Simulation summary

[r²SCAN] cubic Cu3AlTe4 (P-43m, #215): cell volume per atom = 24.8 Å3/atom
[r²SCAN] monoclinic Pd4Cu2Ag3 (C2/m, #12): cell volume per atom = 15.0 Å3/atom
[r²SCAN+rVV10] orthorhombic RbZnPuTe3 (Cmcm, #63): cell volume per atom = 34.8 Å3/atom
[r²SCAN] orthorhombic VMoP2 (Pmc21, #26): cell volume per atom = 14.0 Å3/atom
[r²SCAN] monoclinic LiVTe2 (C2/m, #12): cell volume per atom = 23.5 Å3/atom
[r²SCAN] orthorhombic Sr3PdAg2 (Pnma, #62): cell volume per atom = 31.0 Å3/atom
[r²SCAN] cubic Sc2ZnIn (Fm-3m, #225): cell volume per atom = 20.5 Å3/atom
[r²SCAN+rVV10] monoclinic C18H13NO (C2/c, #15): cell volume per atom = 9.3 Å3/atom
[r²SCAN] tetragonal Ti4PdSi (P4/mcc, #124): cell volume per atom = 16.3 Å3/atom
[r²SCAN] orthorhombic Sr2NiCuGa2 (Ibam, #72): cell volume per atom = 23.3 Å3/atom
[r²SCAN] orthorhombic Hf2Zn3Ga (Pmm2, #25): cell volume per atom = 16.5 Å3/atom
[r²SCAN] tetragonal Ca2Au4Ga3Al (P-4m2, #115): cell volume per atom = 20.2 Å3/atom
[r²SCAN] Ca2AgGe (Fm-3m): cell volume per atom = 24.0 Å3/atom
[r²SCAN] Ba5Hg (C2/m): cell volume per atom = 55.7 Å3/atom
[r²SCAN] tetragonal CaVNiP2 (I-4m2, #119): cell volume per atom = 16.6 Å3/atom
[r²SCAN+rVV10] orthorhombic Sr2Pd3Bi3 (Immm, #71): cell volume per atom = 26.6 Å3/atom
[r²SCAN] trigonal AgBiCr2O8 (P-3m1, #164): cell volume per atom = 15.9 Å3/atom [experiment: AgBiCr2O8 (I-4): volume = 12.94 Å³/atom (diffraction)]
[r²SCAN] tetragonal Sn3Ge (P-4m2, #115): cell volume per atom = 32.0 Å3/atom
[r²SCAN+U] orthorhombic Sr3LaMn4O12 (Pmm2, #25): cell volume per atom = 11.3 Å3/atom
[r²SCAN] rhombohedral Ag4MgO6 (R-3m, #166): cell volume per atom = 16.0 Å3/atom
[r²SCAN] cubic NaRaIrH6 (F-43m, #216): cell volume per atom = 14.1 Å3/atom
[r²SCAN+U] monoclinic Li4Cr3Ti3Sn2O16 (Cm, #8): cell volume per atom = 10.4 Å3/atom
[r²SCAN] tetragonal Sc5Mg3 (P4/mmm, #123): cell volume per atom = 24.0 Å3/atom
[r²SCAN] monoclinic La8NiCu2 (C2/m, #12): cell volume per atom = 29.2 Å3/atom
[r²SCAN] cubic HfTaFe4 (F-43m, #216): cell volume per atom = 13.9 Å3/atom
[r²SCAN+rVV10] triclinic CsCuICl6 (P1, #1): cell volume per atom = 30.2 Å3/atom
[r²SCAN] trigonal CsIrV2O8 (P-3, #147): cell volume per atom = 17.6 Å3/atom
[r²SCAN+rVV10] triclinic C10H12MoO2S4 (P-1, #2): cell volume per atom = 12.0 Å3/atom
[r²SCAN] tetragonal K2OsO2(OH)4 (I4/mmm, #139): cell volume per atom = 10.7 Å3/atom [experiment: volume = 11.30 Å³/atom (173 K, diffraction)]
[r²SCAN] orthorhombic Zr6MoIr5 (Cmmm, #65): cell volume per atom = 17.9 Å3/atom
[r²SCAN] rhombohedral Na4Bi3InS8 (R-3m, #166): cell volume per atom = 23.2 Å3/atom
[r²SCAN+rVV10] triclinic C13H13N4O7P (P-1, #2): cell volume per atom = 9.6 Å3/atom